AgTl2I3 (R-3): theory against experiment

### Lattice constant c
| source | value | notes |
|---|---|---|
| DFT-r2SCAN | 19.96 Å | calculated |
| experiment | 19.935 Å | diffraction |

### Transverse speed of sound
| source | value | notes |
|---|---|---|
| r2SCAN+rVV10 | 1.12 km/s | calculated |
| experiment | 1.138 km/s | polycrystal, 96% dense, 300 K, pulse-echo |

### Lattice constant a
| source | value | notes |
|---|---|---|
| DFT-r2SCAN | 10.62 Å | calculated |
| experiment | 10.443 Å | diffraction |

### Volume
| source | value | notes |
|---|---|---|
| HSEsol | 33.83 Å³/atom | calculated |
| r2SCAN+rVV10 | 34.35 Å³/atom | calculated |
| DFT-PBE | 37.45 Å³/atom | calculated |
| experiment | 34.87 Å³/atom | diffraction |

### Longitudinal speed of sound
| source | value | notes |
|---|---|---|
| r2SCAN+rVV10 | 2.18 km/s | calculated |
| experiment | 2.169 km/s | polycrystal, 96% dense, 300 K, pulse-echo |